Calculated properties

According to the study of adsorption in HSE06+D4 (starting from r²SCAN's structures), a GaNb₄C₂(130) slab (space group Cmcm, orthorhombic) has an adsorption energy ΔE_O calculated with HSE06+D4 of -2.34 eV.
According to DFT-PBEsol, ordered ScSe₀.₂S₀.₈ (space group R3̄m, rhombohedral) has a modulus of rigidity (G) of 54 GPa and an elastic modulus of 138 GPa.
According to DFT (r2SCAN), interstitial B in In2Al4O9 (space group P-3c1) (remark: may include the filling of a band) has a binding energy of an extra boron atom to the host lattice of -4.83 eV.
According to r²SCAN+rVV10, CdSb2S4 (space group C2/m) has a modulus of rigidity (G) of 12 GPa and an elastic modulus of 32 GPa.
At the DFT (r2SCAN) level, MnY₂Si₂ (space group C2/m, monoclinic) shows a mass per unit volume of 4.75 g cm⁻³, an energy relative to competing phases of -9 meV/atom, a cohesive energy per atom of 4.95 eV atom⁻¹ and an electronic density of states at the Fermi level N(E_F) of 0.14 per eV per atom.
According to hybrid DFT (HSE06), GaKGeSe₄ (space group Pnnm, orthorhombic) has a calculated smallest direct band-gap energy E_g,dir of 2.47 eV.
At the DFT (r2SCAN) level, Ag₂BaGeS₄ (space group I222, orthorhombic) (spin-paired calculation) shows a volume of 23.9 Å3/atom. Experiment gives Ag2BaGeS4 (I-42m) a volume of 23.36 Å³/atom (diffraction).
At the hybrid DFT (HSE06) level, Al₄CdAs₄S (space group R3m, rhombohedral) shows a calculated bandgap of 2.24 eV.
According to r²SCAN+rVV10, NbTlF₆ (space group R3̄, rhombohedral) has a volume of 17.1 Å3/atom.
At the DFT (r2SCAN) level, RuAl₇Y₂₄O₄₈ (space group Cm, monoclinic) shows a volume of 13.1 Å3/atom.
According to r²SCAN+rVV10, ZnAl2SiN4 (space group I-42m) has a compression modulus of 216 GPa.
At the DFT (r2SCAN) level, an Al₉Nb₃Ti₄(101) slab (space group P4/mmm, tetragonal) shows a fluorine adsorption energy calculated with the r²SCAN functional of -2.189 eV.